Calculations on the (100) surface plane of orthorhombic NiSi (nickel monosilicide) (Pmmn) (17.7 Å film) with optB88-vdW yield a work function φ of 4.87 eV. In the lab, NiSi (Pnma) shows a work function of 4.82 eV.
With SCAN, we obtain for a (0001)-oriented α-titanium surface (9.3 Å film) a work function φ of 4.60 eV. When the (0001) surface of Ti (P63/mmc) is measured, the work function is 4.45 eV ((0001) face).
Calculations on a (110)-oriented tetragonal PbBi surface (P4/mmm) (12.2 Å film) with DFT-PBE yield a work function φ of 3.85 eV.
Calculations on a (11-20)-oriented hexagonal NiCu surface (P-6m2) (8.6 Å film) with DFT-r2SCAN (remark: doubtful) yield a work function φ of 4.54 eV.
With DFT-r2SCAN, we obtain for a (110)-oriented tetragonal TiHfCN surface (P4/mmm) (8.9 Å film) a work function φ of 3.09 eV.
With DFT-PBEsol, we obtain for a (100)-oriented orthorhombic ordered Zr0.5Ti0.5Si surface (Pmn21) (5.6 Å film) a work function φ of 3.96 eV.
With DFT (LDA), we obtain for the (100) surface plane of tetragonal NbAs (niobium monoarsenide) (I41md) (6.9 Å film) a work function φ of 4.83 eV.
Calculations on the (100) surface of AgCuSn (I4/mmm) (8.2 Å film) with DFT-r2SCAN yield a work function φ of 4.39 eV.